monoclinic titanium orthosilicate (TiSiO₄) [C2] by rigid-ion Morse (force field) -> average volume per atom 20.0 Å³ per atom
tetragonal ordered CdS₀.₅Se₀.₅ [P4/mmm], -1% (001) biaxial strain by PET-MAD-S 1.6 (machine-learned potential) -> strain energy E_s 1.856 meV atom⁻¹, average in-plane stress (tensile positive) -1.412 GPa
hexagonal NbSe₄V [P-6m2], biaxially strained by +1.6% in the (0001) plane, cell otherwise fixed by PBE+D3(BJ) -> magnetic moment 0.18 μB/atom
orthorhombic ReW₃ [Immm], +4.5% strain along [001], no Poisson relaxation by DFT (PBEsol) -> mean density of states in a window of roughly ±0.2 eV centred on E_F 0.658 states/eV per atom, average electron speed at the Fermi level 5.924 10⁵ m/s, strain energy E_s 48.87 meV atom⁻¹, σ_uniaxial (tensile > 0) 21.60 GPa
hexagonal CoTi [P-6m2] by DFT (PBE) -> enthalpy of formation -0.02 eV per atom [experiment: CoTi (Pm-3m): formation enthalpy -82.6 kJ/mol (298 K, direct synthesis calorimetry)]
orthorhombic CGe₃Si₃Sn [Pmm2] by GFN1-xTB (tight binding) -> transverse sound velocity v_t of the polycrystalline aggregate 2.935 km/s, Debye temperature from elastic constants 359.4 K
orthorhombic ordered Ge₀.₁₂₅Si₀.₈₇₅ [Pmm2] by DFT (PBEsol) -> distance from germanium to the furthest atom in its first coordination sphere 2.396 Å
BaIn₂Te₄, sheet by DFT (PBEsol) -> directionally averaged hole effective mass (harmonic mean) 0.315 m₀
tetragonal ordered Sc₀.₅In₀.₅N [P4/mmm] by DFT (PBE) -> lattice parameter along the a axis 3.255 Å, c 4.659 Å, mass per unit volume 6.317 g/cm^3, mean distance to the closest neighbouring atom 2.302 Å, minimum first-shell coordination distance d_min of In 2.302 Å, distance from indium to the furthest atom in its first coordination sphere 2.329 Å
trigonal MoS₄Ta [P-3m1] by optB88-vdW -> enthalpy of formation -1.21 eV per atom
SnCdTe2 [R-3m], +3.38% shear strain between [0001] and [11-20] by RPBE -> calculated band gap 0.00 eV
HfZr3C4 [C2/m], +3% biaxial strain in the (010) plane, other dimensions held by SCAN -> mean density of states in a window of roughly ±0.2 eV centred on E_F 0.134 states/eV per atom
beta-yttrium disilicate [C2/m] by RPBE (remark: doubtful: it includes the strain energy of another functional's geometry) -> enthalpy of formation -3.09 eV per atom
orthorhombic ordered Ge₀.₂₅Si₀.₇₅O₂ [Cmmm] by DFT (PBE) -> calculated direct band gap 3.550 eV
monoclinic NbNi₂Zr [Pm], -3.6% uniaxial deformation along [010] by DFT (r2SCAN) -> distance from niobium to the furthest atom in its first coordination sphere 2.813 Å, mean transverse normal strain 1.598 %
orthorhombic GePbSi₄ [Imm2] by DFT (PBEsol) -> softest optical mode frequency at q = 0 (negative if unstable) 51.84 cm-1
rhombohedral As₂Cu₄K [R-3m], +3% (0001) biaxial strain by DFT (r2SCAN) -> mean density of states in a window of roughly ±0.2 eV centred on E_F 0.322 states/eV per atom
zinc telluride (ZnTe) by DFT (r2SCAN) -> average volume per atom 28.6 Å³ per atom [experiment: volume 28.08 Å³/atom (diffraction)]
cubic ordered Sn₀.₆₂₅Ge₀.₃₇₅ [P-43m] by DFT (r2SCAN) -> mean density of states in a window of roughly ±0.2 eV centred on E_F 0.028 states/eV per atom, Hill shear modulus 31.74 GPa, polycrystalline Young's modulus (Hill) 78.78 GPa, stiffness matrix element C11 81.32 GPa, stiffness matrix element C12 35.46 GPa, stiffness matrix element C44 39.45 GPa
rhombohedral lithium bismuthate (LiBiO₃) [R-3] by optB86b-vdW -> directionally averaged hole effective mass (harmonic mean) 2.915 m₀
CuGaOTe [P3m1], at 3 GPa by DFT (PBEsol) -> average volume per atom 17.4 Å³ per atom
In2O3 [Fdd2] by GLLB-SC -> CBM effective mass 0.22 m₀ [experiment: In2O3 (Ia-3): electron mass 0.3 m_e (density-of-states)]
monoclinic Ag₃Cu₃Sn₂ [Pm] by PET-OMAD-S (machine-learned potential) -> Hill shear modulus 32.60 GPa, polycrystalline Young's modulus (Hill) 88.45 GPa
TiFeCl6 [R3] by PBE0 -> maximum atom-resolved spin moment 3.602 μB
TiTaAl6 [Cmmm] by PET-MAD-S 1.6 (machine-learned potential) (remark: without LO-TO splitting) -> ω_max(Γ) 373 cm-1
orthorhombic AsGa₃InP₃ [Amm2] by DFT (PBEsol) -> average volume per atom 22.3 Å³ per atom
CuAu-ordered GaP₀.₅As₀.₅ by DFT (PBE) -> Debye temperature from elastic constants 371.2 K
tetragonal CoCuSi₂W₈ [P422] by DFT (PBEsol) -> magnetic moment 0.02 μB/atom
hexagonal lanthanum oxide [P-3m1] by GW (G₀W₀@PBE) (remark: doubtful: the step to a band edge, which was taken from another method's bands, may not hold here) -> calculated direct band gap 5.304 eV [experiment: La2O3 (C-form, Ia-3): optical gap 5.6 eV (film, onset of strong absorption, UV absorption edge)]
LuTaO4 [P2/c], +1.5% uniaxial strain along [100] by DFT (PBE) (remark: doubtful) -> directionally averaged hole effective mass (harmonic mean) 2.671 m₀
orthorhombic ordered CoGe₀.₅Si₀.₅ [Pmn2₁], lattice fixed to that of Pt₂GeSi by revPBE -> mean density of states in a window of roughly ±0.2 eV centred on E_F 0.877 states/eV per atom
hexagonal Br₂PbSbSc [P-6m2] by r2SCAN+rVV10 -> average volume per atom 43.6 Å³ per atom